Computed values

crystal & space group & case & theory & result & experiment \\
\hline
ferroelectric orthorhombic HfO$_{2}$ & - & -0.8% uniaxial strain parallel to [010] & vdW-DF & calculated E$_{g}$^dir 4.515 eV & unstrained HfO2 (monoclinic, P21/c): smallest direct gap = 5.61 eV (powder, 300 K, diffuse reflectance) \\
AgAl$_{3}$ & Cmmm & - & AM05 & electronic density of states near the Fermi level (within about 0.2 eV) 0.355 states/eV per atom & - \\
Pt$_{5}$NiGe$_{3}$Si & Amm2 & -1% uniaxial strain parallel to [100] & MACE-MPA-0 (machine-learned potential) & volume 15.6 A^3/atom & - \\
MoS2 & - & sheet & GGA-PBE & CBM depth below vacuum 4.32 eV & - \\